{"formula": "cubic Hf3N4", "sg": "I-43d", "xc": "DFT (r2SCAN)", "compression modulus [GPa]": 217, "measured": "bulk modulus = 227 GPa (powder, compression measurements)"}
{"formula": "C13H10O5", "sg": "P-1", "xc": "r2SCAN+rVV10", "m_h* at 6° from [1−11] [m0]": 4.2, "m_h* at 7° from [1−1−1] [m0]": 35}
{"formula": "CoSc2IrO8", "sg": "Cmmm", "xc": "DFT (r2SCAN)", "Curie transition temperature [K]": 116, "T_MF [K]": 141, "paramagnetic Curie temperature θ_p [K]": 141, "width of the magnon spectrum [meV]": 55}
{"formula": "Y20Sn12C", "sg": "P2/m", "xc": "DFT (r2SCAN)", "V/N [Å^3/atom]": 27.8}